Computed values

formula  symmetry  case  theory  remark  result  experimental value
Hf2 S6 Zr1  R3̄  -  PBE+D3(BJ)  -  effective mass of electrons 0.56 mₑ  -
face-centered cubic Co(111) surface  -  8.1 Å film  WC  -  work function Φ 5.12 eV  Co (fcc, Fm-3m): work function 5 eV
Nb1 Pt2 S1 Se7 Ta1  Pm  -  MS2  doubtful: it includes the strain energy of another functional's geometry  formation energy referenced to the Pm phases of Ta₂Pt₂SSe₇ and Nb₂Pt₂SSe₇ 3.503 meV per atom  -
wurtzite SiC(101̄0) surface  -  5.4 Å film, hydrogen-capped  DFT (PBE)  -  surface formation energy with respect to the bulk and H₂ molecules -0.059 J/m2  -
Cs1 F6 K1 Si1(110) surface  F4̄3m  12.1 Å film  DFT (PBEsol)  -  ionization potential (IP) 7.85 eV  -
Bi1 O4 Sb1(010) surface  Cmmm  14.9 Å film  DFT (PBE)  -  surface energy per unit area 0.26 J/m2  -
zinc-blende CdSe  -  -  SevenNet-l3i5 (machine-learned potential)  -  formation energy per atom -0.63 eV atom⁻¹  CdSe (α (hexagonal), P63mc): formation enthalpy -136 kJ/mol (298 K)
Mo2 Nb2 W1  C2/m  -  r2SCAN meta-GGA  -  DOS near E_F (about ±0.2 eV) 0.501 states/eV per atom  -
In5As3Sb2  I-4m2  (100) surface, 4.4 Å film  MACE-MPA-0+D3(BJ) (machine-learned potential)  -  surface energy per unit area 0.55 J/m2  -
Lu1 O7 Si2 Y1  C2  -  DFT (PBE)  -  average distance between Lu and its 6 nearest neighbours 2.247 Å; average distance between Y and its 6 nearest neighbours 2.286 Å  -
monoclinic AlNbO₄  -  -  DFT (PBEsol)  -  a 12.16 Å; b lattice parameter 3.769 Å; lattice parameter c 6.475 Å; volumetric mass density 4.322 g/cm3; mean NN distance 1.863 Å; conventional unit-cell parameter β 107.8 deg  a = 12.156, b = 3.735, c = 6.489 Å (X-ray powder diffraction, on the paper's own axes)
δ-Pd₂Al₃(0001) surface  -  20.9 Å film  DFT (PBE)  -  DOS near E_F (about ±0.2 eV) 0.239 states/eV per atom  -